Simulation summary

AlOCl (space group Pmmn) | r²SCAN+rVV10 | lowest optical vibration at Γ 126 cm⁻¹ | highest vibration at Γ, with the longitudinal shift 819 cm⁻¹
rhombohedral Li5MgSnSb (space group R3m) | HSE | theoretical least direct gap 1.24 eV
BaCd(CO3)2 (space group R-3c) | an optimally tuned hybrid (PBE-based, with a spin-orbit correction) | theoretical excess of the least direct gap over the band gap, by the optimally tuned hybrid 0.19 eV
Cs2HfP2 (space group Ibam) | r²SCAN+rVV10 | magnetic moment 0.0 μB/atom
hexagonal BaCuBi (space group P63/mmc), compare: mixture | DFT-LDA | volume in LDA 28.58 Å³ per atom | formation energy in LDA -0.568 eV per atom [experimental value: volume 30.43 Å³/atom (diffraction)]
orthorhombic NaI·H2O (space group Pmma) | r²SCAN+rVV10 | theoretical band gap 4.2 eV
hexagonal Re3BC (space group P63mc) | r²SCAN | density 17.35 g/cm³ | energy above competing phases 34 meV/atom | cohesive energy 7.45 eV/atom | states at Fermi level 0.29 per eV per atom
tetragonal MgZn3Te4 (space group I-42m) | r²SCAN+rVV10 | formation energy -0.6 eV/atom
TiO2 (space group P42/nmc) | r²SCAN | volume 10 Å³/atom [experimental value: TiO2 (P42/mnm): volume 10.41 Å³/atom (diffraction)]
monoclinic Li2MnO3 | r²SCAN | density 3.95 g/cm³ | energy above competing phases -91 meV/atom | cohesive energy 4.74 eV/atom [experimental value: density 3.9 g/cm³ (monoclinic)]
tetragonal KAgFeTe2 (space group I-4m2) | r²SCAN+rVV10 | largest atomic moment 3.33 μB | magnetisation 0.00 T
orthorhombic NbV3O8 (space group Immm) | r²SCAN+U | magnetic moment 0.3 μB/atom
Cs2NiI6 (space group Fm-3m) | HSE | theoretical least direct gap 0.30 eV
Pb2AlTaO6 (space group Fm-3m) | r²SCAN | electronic permittivity by r2SCAN 5.88
trigonal PrMn2Sb3O12 (space group P3) | r²SCAN+U | density 5.90 g/cm³ | energy above competing phases 25 meV/atom
orthorhombic TlBaPO4 (space group Pnma) | an optimally tuned hybrid (PBE-based, with a spin-orbit correction) | theoretical excess of the least direct gap over the band gap, by the optimally tuned hybrid 0.10 eV
orthorhombic NbVO4 (space group P212121) | HSE06+D3 | largest atomic moment 1.51 μB | magnetisation 0.35 T | lead of parallel spins over the best other order 6 meV per magnetic atom
orthorhombic antimony selenide bromide (space group Pnma) | HSE06+D3 | formation energy -0.5 eV/atom
LiMnFeCl6 (space group Pnn2) | r²SCAN+U | largest atomic moment 4.44 μB | magnetisation 0.00 T | lead of parallel spins over the best other order -71.2 meV per magnetic atom
triclinic Cs4CuO4 (space group P-1) | r²SCAN | formation energy -1.1 eV/atom
Sr4Pt5Sn3 (space group Amm2) | r²SCAN | density 10.43 g/cm³ | energy above competing phases 121 meV/atom | cohesive energy 4.60 eV/atom | states at Fermi level 0.42 per eV per atom
Sc2ZrOs2Cd (space group P4/mmm) | r²SCAN | magnetic moment 0.0 μB/atom
monoclinic LiBeBO3 (space group P21) | r²SCAN | theoretical band gap 7.4 eV
CuFeO(AsO4) (space group C2/c) | r²SCAN | density 4.82 g/cm³ | energy above competing phases 58 meV/atom | cohesive energy 4.46 eV/atom